Within PET-MAD-S 1.6 (machine-learned potential), orthorhombic Sc2In3AlN6 (space group Fmmm, no. 69) (Fmmm-type order, 50% pairs of dissimilar atoms) is found to have a cell volume per atom of 11 Å3/atom.
monoclinic SiGe5Sb8 (space group Pm, no. 6) was studied in r2SCAN, where its DOS within ~0.4 eV of E_F equals 0.355 states/eV per atom.
cubic MoAu7 (space group Im-3m, no. 229) was studied in PBE, where its enthalpy of formation equals 0.3 eV atom⁻¹.
rhombohedral InScN2 (space group R3m, no. 160) was studied in PBE, where its Debye temperature from elastic constants equals 412.9 K.
Within r2SCAN, orthorhombic Rb2Cu3S4 (space group Fmmm, no. 69) is found to have a calculated bandgap of 0.0 eV.
Within PET-OMat-S (machine-learned potential), rhombohedral Ni2Cu3Al2 (space group R3m, no. 160) is found to have an enthalpy of formation of -0.1 eV atom⁻¹.
Within PBEsol+D3(BJ), tetragonal Li6NI3 (space group I4/m, no. 87) is found to have a calculated bandgap of 2.3 eV.
ZrTi3Si8 (space group C222) was studied in revPBE, where its DOS within ~0.4 eV of E_F equals 0.351 states/eV per atom.
trigonal Ga2BAl3N6 (space group P31m, no. 157) (biaxially strained by -2% in the (0001) plane) was studied in PBEsol, where its cell volume per atom equals 10 Å3/atom.
Within PBEsol, tetragonal MgLa2O4 (space group I4/mmm, no. 139) (sheared by +1.5% between the [110] and [001] axes) is found to have an energy relative to the unstrained structure of 0.757 meV atom⁻¹ and a shear stress τ of 1.211 GPa.
Experimentally, unstrained Ba3Cd2Sb4 (C2/m) has a volume of 34.31 Å³/atom (120 K, diffraction). Within WC, monoclinic Ba3Cd2Sb4 (space group C2/m, no. 12) (ε_[010] = +2%, uniaxial) is found to have a cell volume per atom of 34 Å3/atom.
Within GFN1-xTB (tight binding), monoclinic In5PAs4 (space group Cm, no. 8) (remark: without LO-TO splitting) is found to have an ω_max(Γ) of 330 cm⁻¹.
macedonite (lead(II) titanate) (+1.6% biaxial (110) strain at constant perpendicular cell length) was studied in PBE0, where its calculated lowest direct bandgap equals 4.518 eV.
Within PBEsol, Ba2AlTaO6 (space group Fm-3m) (remark: without LO-TO splitting) is found to have an ω_max(Γ) of 782 cm⁻¹.
orthorhombic Fe9Pt2Ge (space group Cmmm, no. 65) (ε_[100] = -0.5%, uniaxial) was studied in PBE, where its largest Pt–ligand distance in the first coordination shell equals 2.656 angstrom and its average transverse strain equals 0.189 %.
Within r2SCAN, high quartz (silicon(IV) oxide) ([0001] axis strained by +3%, remaining dimensions unchanged) is found to have an energy relative to the unstrained structure of 7.344 meV atom⁻¹ and a tension-positive uniaxial stress of 6.204 GPa.
Within PBE, hexagonal Cu2TeSe (space group P-6m2, no. 187) (biaxially strained by -1% in the (0001) plane) (remark: without LO-TO splitting) is found to have an ω_max(Γ) of 164 cm⁻¹.
Within revTPSS, monoclinic Ca2Br3Cl (space group Pm, no. 6) (ε_[001] = +2.4%, uniaxial) is found to have a calculated bandgap of 4.9 eV.
Within WC, trigonal ZrTiVN3 (space group P3m1, no. 156) (biaxially strained by -1% in the (11-20) plane) is found to have a calculated bandgap of 0.0 eV.
Within LDA, a sheet of WS2 is found to have an electron affinity (EA) of 3.9 eV.
rock-salt zirconium(III) nitride (at a pressure of 10 GPa) was studied in PBEsol, where its DOS within ~0.2 eV of E_F equals 0.322 states/eV per atom and its average band velocity magnitude at E_F equals 10.43 10⁵ m/s.
B2 TiCo was studied in PBE (remark: doubtful), where its DOS within ~0.2 eV of E_F equals 1.462 states/eV per atom and its average band velocity magnitude at E_F equals 2.977 10⁵ m/s.
A 2D slab of molybdenum(IV) selenide was studied in PBEsol, where its electron affinity (EA) equals 3.8 eV.
Ti5SnAs6 (space group C2/m) was studied in PBE, where its mean distance between the arsenic site and the 6 closest atoms equals 2.661 angstrom.